DFT results

Experimentally, Ni20Sn3B6 (Fm-3m) has a volume of 10.26 Å³/atom (diffraction). With r2SCAN, we obtain for cubic Ni20Sn3B6 (Fm-3m, No. 225) a mean atomic volume of 10.2 Å³ per atom.
With r2SCAN, we obtain for Ca5Bi3O (P63/mcm) a mean atomic volume of 26.9 Å³ per atom.
With r2SCAN, we obtain for cubic V2WOs (Fm-3m, No. 225) a mean atomic volume of 13.9 Å³ per atom.
With r2SCAN+rVV10, we obtain for Sm16WZn7Sb32 (I-42m) a mean atomic volume of 26.8 Å³ per atom.
Calculations on hexagonal V2InC (P63/mmc, No. 194) with r2SCAN yield a mean atomic volume of 13.2 Å³ per atom.
With HSE06, we obtain for tetragonal YInSe3 (I41/amd, No. 141) a mean atomic volume of 29.6 Å³ per atom.
Calculations on triclinic HfZr3O8 (P-1, No. 2) with r2SCAN yield a mean atomic volume of 11.7 Å³ per atom.
With r2SCAN, we obtain for tetragonal Mg2Ag3 (I4/mmm, No. 139) a mean atomic volume of 17.8 Å³ per atom.
When YRh (Pm-3m) is measured, the volume is 19.77 Å³/atom (diffraction). Calculations on B2 YRh (Pm-3m, No. 221) with r2SCAN yield a mean atomic volume of 19.9 Å³ per atom.
With r2SCAN, we obtain for NpZnGe2 (P4/mmm) a mean atomic volume of 19.2 Å³ per atom.
Calculations on ErMn6Sn6 (P6/mmm) with r2SCAN yield a mean atomic volume of 19.2 Å³ per atom.
With r2SCAN+rVV10, we obtain for cubic Tl3NbTe4 (I-43m, No. 217) a mean atomic volume of 35.6 Å³ per atom.
Calculations on Mn3Ga2Si3O12 garnet with r2SCAN+U yield a mean atomic volume of 10.2 Å³ per atom.
Calculations on tetragonal Y5InSe4 (I4/m, No. 87) with r2SCAN+rVV10 yield a mean atomic volume of 24.9 Å³ per atom.
In the lab, CaV4O9 (P4/n) shows a volume of 12.42 Å³/atom (diffraction). Calculations on tetragonal CaV4O9 (P4/n, No. 85) with r2SCANh yield a mean atomic volume of 12.3 Å³ per atom.
As measured, DyRu2Si2 (I4/mmm) has a volume of 16.04 Å³/atom (diffraction). Calculations on tetragonal DyRu2Si2 (I4/mmm, No. 139) with r2SCAN yield a mean atomic volume of 16.5 Å³ per atom.
Calculations on orthorhombic Sc3Ga4 (Cmcm, No. 63) (ISPIN = 1) with r2SCAN yield a mean atomic volume of 19.0 Å³ per atom.
Calculations on spinel Cu2GeO4 (I41/amd) with HSE06 yield a mean atomic volume of 10.9 Å³ per atom.
In experiments on AlTaO4 (C2/m), the volume is 11.73 Å³/atom (diffraction). Calculations on monoclinic AlTaO4 (C2/m, No. 12) with HSEsol yield a mean atomic volume of 11.5 Å³ per atom.
Calculations on Sr2AuZn (Amm2) with r2SCAN+rVV10 yield a mean atomic volume of 29.7 Å³ per atom.
Calculations on monoclinic SmGd3Al4O12 (Pm, No. 6) with r2SCAN yield a mean atomic volume of 10.4 Å³ per atom.
Calculations on hexagonal Y3NiZn3Ge2 (P-62m, No. 189) with r2SCAN yield a mean atomic volume of 18.9 Å³ per atom.
With r2SCAN, we obtain for cubic Al32N (P-43m, No. 215) (ISPIN = 1) a mean atomic volume of 15.8 Å³ per atom.
With r2SCAN+rVV10, we obtain for cubic PtSnTe (P213, No. 198) a mean atomic volume of 23.1 Å³ per atom.